## Ni2CuSn [Amm2], at 4.5 GPa
DFT-r2SCAN results
density of states N(E) averaged over approximately EF ± 0.2 eV: 0.560 states/eV per atom

## SnGeSi [P-3m1], -1.5% uniaxial strain along [11-20]
PET-OMAD-S (machine-learned potential) results
strain energy: 1.456 meV per atom
uniaxial stress (+ tensile, − compressive): -1.244 GPa

## HfTiSi2O8 [Immm]
DFT-r2SCAN results
reciprocal of the direction-averaged inverse hole effective mass: 1.806 m₀

## rhombohedral InAlSb₂ [R3m, No. 160], under 0.5 GPa
DFT-PBE results
mean atomic volume: 33 Å³ per atom

## C11b moly disilicide
DFT-r2SCAN results
density of states N(E) averaged over approximately EF ± 0.2 eV: 0.069 states/eV per atom

## ZrSeS, 2D sheet
DFT-PBE results
average nearest-neighbor distance: 2.614 angstrom
vertical distance between the top and bottom atoms: 3.233 angstrom
unit-cell edge length a: 6.476 angstrom
b-axis length: 11.22 angstrom
⟨d⟩ from the Zr site to its 6 NNs: 2.640 angstrom

## TaMoSe₄, 2D sheet, in-plane uniaxial ε = -1%, ⊥ shortest lattice translation
DFT (LDA) results
vacuum work function: 5.7 eV

## orthorhombic Na₄MgMn₃F₁₂ [Cmmm, No. 65]
PBE+U results
E_form: -3.0 eV/atom

## cubic dimagnesium silicate (Mg₂SiO₄) [Fd3̄m, No. 227]
r2SCAN+D4 results
mean atomic volume: 9 Å³ per atom
measured: volume = 9.36 Å³/atom (diffraction)

## trigonal CdZnTe₂ [P3m1, No. 156], biaxial ε∥ = +3%, (0001) plane
PET-OMAD-S (machine-learned potential) results
remark: without LO-TO splitting
highest optical phonon frequency at Γ: 170 cm⁻¹

## tetragonal NaMgP [P4/nmm, No. 129]
PBEsol+D3(BJ)-ATM results
second-order elastic constant C33: 83.15 GPa
second-order elastic constant C44: 19.01 GPa
Poisson's ratio (Voigt–Reuss–Hill average): 0.249
speed of sound (longitudinal, polycrystalline): 6.037 km s⁻¹
aggregate shear-wave velocity VS: 3.491 km s⁻¹
ΘD (elastic): 423.9 K

## orthorhombic CsCu₂Br₃ [Cmcm, No. 63], +1% strain applied along the [010] axis
PBE+D3(BJ) results
theoretical band gap: 1.5 eV
measured: unstrained CsCu2Br3 (Cmcm): optical gap = 3.89 eV (powder, photoluminescence excitation peak at room temperature)

## berthierite (FeSb₂S₄), under 2 GPa
DFT (LDA) results
mean atomic volume: 18 Å³ per atom
measured: FeSb2S4 (Pnma) at ambient pressure: volume = 21.65 Å³/atom (diffraction)

## HgGeSe2, sheet
PET-OMat-S (machine-learned potential) results
E_form: -0.1 eV/atom

## monoclinic AgInCuSn [Pm, No. 6], -2% strain applied along the [001] axis
DFT-PBEsol results
density of states N(E) averaged over approximately EF ± 0.2 eV: 0.346 states/eV per atom
strain energy: 1.273 meV per atom
uniaxial stress (+ tensile, − compressive): -0.862 GPa

## rhombohedral In₂GaAl₂N₅ [R3m, No. 160]
DFT-PBEsol results
mean atomic volume: 13 Å³ per atom

## delta′-dititanium nitride [I4₁/amd, No. 141], biaxial ε∥ = +3%, (001) plane
DFT-PBE results
density of states N(E) averaged over approximately EF ± 0.2 eV: 0.533 states/eV per atom
strain energy: 28.34 meV per atom
mean in-plane stress σ∥ (positive = tensile): 11.03 GPa

## rhombohedral AgCu₄NiSn₂ [R3m, No. 160], under 8 GPa
WC results
mean atomic volume: 14 Å³ per atom

## defect chalcopyrite zinc selenogallate
DFT-r2SCAN results
theoretical direct band gap: 2.024 eV
measured: band gap = 2.2 eV (defect chalcopyrite, 298 K, approximate)

## tetragonal LiMnSb₂ [P4/nmm, No. 129]
DFT-PBEsol results
magnetization M: 0.0 μB per atom

## rhombohedral In₂GaAlO₆ [R3, No. 146]
MACE-MPA-0+D3(BJ) (machine-learned potential) results
lowest optical phonon frequency at Γ (imaginary shown as negative): 136.7 cm⁻¹

## KNaSe [P4/nmm], on the lattice of NaAgSe
LDA (VWN) results
reciprocal of the direction-averaged inverse hole effective mass: 1.607 m₀

## BiPd [P63/mmc], +0.8% uniaxial strain along [1-100]
PW91 results
mean atomic volume: 24 Å³ per atom
measured: unstrained BiPd (P63/mmc): volume = 22.04 Å³/atom (diffraction)

## 2H-WSe2 [P63/mmc], at 3 GPa
optB88-vdW results
remark: without LO-TO splitting
highest optical phonon frequency at Γ: 297 cm⁻¹
measured: WSe2 (P63/mmc) at ambient pressure: highest zone-centre phonon = 310 cm⁻¹ (resonant Raman scattering)